Simulation summary

Crystal	Symmetry	Case	Theory	Result	lab value
Ag5PS4Cl2	Amm2, no. 38	biaxial ε∥ = -1.6%, (010) plane	DFT (PBE)	a-axis length 7.328 Å; cell length b 11.40 Å; c 6.251 Å; volumetric mass density 4.894 g cm⁻³; average nearest-neighbor distance 2.350 Å; shortest Cl nearest-neighbour distance 2.613 Å	Ag5PS4Cl2 (Amm2): a = 7.409, b = 11.143, c = 6.258 Å (diffraction, on the paper's own axes)
NaLiAsPN4	I-4, no. 82	-0.75% [001] uniaxial strain	DFT (PBEsol)	a-axis length 4.959 Å; c 7.089 Å; volumetric mass density 3.655 g cm⁻³; average nearest-neighbor distance 1.821 Å; shortest N nearest-neighbour distance 1.648 Å; maximum first-shell bond length around nitrogen 1.810 Å	-
Cs3TiF7	P4/mbm, no. 127	-	DFT (PBE)	a-axis length 8.645 Å; c 6.367 Å; volumetric mass density 4.045 g cm⁻³; average nearest-neighbor distance 2.330 Å	a = 8.473, c = 6.313 Å (diffraction)
Ga2AlN3	P3m1, no. 156	-	DFT (PBE)	a-axis length 3.188 Å; c 15.52 Å; volumetric mass density 5.068 g cm⁻³; average nearest-neighbor distance 1.936 Å; shortest Ga nearest-neighbour distance 1.953 Å; maximum first-shell bond length around gallium 1.985 Å	-
ordered Hf0.25Zr0.75N	Cmmm, no. 65	biaxial ε∥ = -1.6%, (010) plane	DFT (PBE)	a-axis length 6.379 Å; cell length b 9.223 Å; c 3.186 Å; volumetric mass density 9.005 g cm⁻³; average nearest-neighbor distance 2.246 Å; shortest Zr nearest-neighbour distance 2.254 Å	-
CoNi3Si4	Pm, no. 6	+1% [010] uniaxial strain	DFT (PBE)	a-axis length 5.173 Å; cell length b 3.287 Å; c 5.696 Å; volumetric mass density 5.955 g cm⁻³; average nearest-neighbor distance 2.278 Å; shortest Co nearest-neighbour distance 2.263 Å	-
ordered Mg0.5Cd0.25Zn0.25O	Pmm2, no. 25	-	DFT (PBEsol)	a-axis length 3.071 Å; cell length b 4.377 Å; c 6.215 Å; volumetric mass density 5.772 g cm⁻³; average nearest-neighbor distance 2.127 Å	-
Na2H2OSe	Pm, no. 6	under 8 GPa	DFT (LDA)	a-axis length 3.409 Å; cell length b 3.649 Å; c 5.751 Å; volumetric mass density 3.368 g cm⁻³; average nearest-neighbor distance 1.566 Å; shortest H nearest-neighbour distance 0.978 Å	-
Ni2Cu5	C2/m, no. 12	biaxial ε∥ = +3.6%, (001) plane	DFT (PBEsol)	a-axis length 8.575 Å; cell length b 2.586 Å; c 7.111 Å; volumetric mass density 9.173 g cm⁻³; average nearest-neighbor distance 2.458 Å; shortest Cu nearest-neighbour distance 2.455 Å	-
sodium ferrite	R-3m, no. 166	ferromagnetic	DFT (LDA)	a-axis length 2.855 Å; c 15.22 Å; volumetric mass density 5.140 g cm⁻³; average nearest-neighbor distance 2.004 Å	NaFeO2 (F5_1 type, R-3m): a = 3.03, c = 15.96 Å; NaFeO2 (phase not stated): density = 4.05 g/cm³
GaAlSe3	C2/m, no. 12	biaxial ε∥ = +1%, (001) plane	DFT (PBE)	a-axis length 16.61 Å; cell length b 3.896 Å; c 7.438 Å; volumetric mass density 4.725 g cm⁻³; average nearest-neighbor distance 2.479 Å; shortest Al nearest-neighbour distance 2.548 Å	-
cristobalite-type aluminum phosphate	I-4, no. 82	-	DFT (PBE)	a-axis length 5.092 Å; c 7.456 Å; volumetric mass density 2.095 g cm⁻³; average nearest-neighbor distance 1.573 Å	AlPO4 (berlinite, P3121): density = 2.64 g/cm³ (natural crystal)
MgNi3O4	R-3m, no. 166	under 3 GPa	DFT (PBEsol)	a-axis length 5.827 Å; c 7.111 Å; volumetric mass density 6.299 g cm⁻³; average nearest-neighbor distance 2.058 Å; shortest Ni nearest-neighbour distance 2.058 Å; maximum first-shell bond length around nickel 2.058 Å	-
2H delafossite copper indium oxide	-	biaxial ε∥ = -2%, (0001) plane	DFT (PBEsol)	a-axis length 3.234 Å; c 11.73 Å; volumetric mass density 6.577 g cm⁻³; average nearest-neighbor distance 1.921 Å; shortest Cu nearest-neighbour distance 1.840 Å; maximum first-shell bond length around copper 1.840 Å	-
TaNi3Cu3Ga	Pmmm	-1.6% uniaxial strain along [100]	DFT (PBEsol)	a-axis length 3.619 Å; cell length b 3.846 Å; c 6.891 Å; volumetric mass density 10.69 g cm⁻³; average nearest-neighbor distance 2.485 Å; shortest Ga nearest-neighbour distance 2.477 Å	-
BaCo2ZrO6	P4/mmm	-	DFT (PBEsol)	a-axis length 3.703 Å; c 7.559 Å; volumetric mass density 7.088 g cm⁻³; average nearest-neighbor distance 2.006 Å	-
monoclinic sodium hydroxide	-	-	DFT (PBE)	a-axis length 3.436 Å; cell length b 3.421 Å; c 5.977 Å; volumetric mass density 1.972 g cm⁻³; average nearest-neighbor distance 1.426 Å; interaxial angle β in the conventional cell 106.5 degrees	NaOH (Cmcm): density = 2.03 g/cm³
ordered W0.5Mo0.5	Cmmm, no. 65	biaxial ε∥ = -3%, (001) plane	DFT (PBEsol)	a-axis length 3.044 Å; cell length b 4.312 Å; c 4.561 Å; volumetric mass density 15.52 g cm⁻³; average nearest-neighbor distance 2.639 Å; shortest Mo nearest-neighbour distance 2.639 Å	-
wurtzite indium arsenide	P63mc, no. 186	biaxial ε∥ = -1%, (0001) plane	DFT (PBEsol)	a-axis length 4.253 Å; c 7.099 Å; volumetric mass density 5.667 g cm⁻³; average nearest-neighbor distance 2.619 Å; shortest As nearest-neighbour distance 2.619 Å; maximum first-shell bond length around arsenic 2.638 Å	unstrained InAs (F-43m): density = 5.66 g/cm³ (300 K); unstrained InAs (wurtzite, P63mc): a = 4.274 Å
CsSb2Se4	P-1	+2% biaxial strain in the (001) plane	DFT (PBEsol)	a-axis length 6.587 Å; cell length b 7.232 Å; c 9.504 Å; volumetric mass density 5.376 g cm⁻³; average nearest-neighbor distance 2.718 Å; shortest Cs nearest-neighbour distance 3.579 Å	-
InGa2AsSb2	Cm, no. 8	+0.8% [100] uniaxial strain	DFT (PBEsol)	a-axis length 14.45 Å; cell length b 4.311 Å; c 12.16 Å; volumetric mass density 5.555 g cm⁻³; average nearest-neighbor distance 2.569 Å; shortest Sb nearest-neighbour distance 2.617 Å	-
IrCo2Al	Immm	-0.5% uniaxial strain along [100]	DFT (PBEsol)	a-axis length 2.818 Å; cell length b 4.105 Å; c 8.343 Å; volumetric mass density 11.60 g cm⁻³; average nearest-neighbor distance 2.466 Å; shortest Al nearest-neighbour distance 2.459 Å	-
alpha-cesium antimony chloride	P321, no. 150	biaxial ε∥ = -2.25%, (11-20) plane	DFT (PBE)	a-axis length 7.740 Å; c 9.275 Å; volumetric mass density 3.240 g cm⁻³; average nearest-neighbor distance 2.842 Å; shortest Cs nearest-neighbour distance 3.698 Å; maximum first-shell bond length around cesium 4.319 Å	unstrained Cs3Sb2Cl9 (P321): a = 7.633, c = 9.345 Å (diffraction)
GaAlO3	R-3, no. 148	under 12 GPa	DFT (PBE)	a-axis length 4.858 Å; c 13.15 Å; volumetric mass density 5.362 g cm⁻³; average nearest-neighbor distance 1.868 Å; shortest Ga nearest-neighbour distance 1.906 Å; maximum first-shell bond length around gallium 2.090 Å	-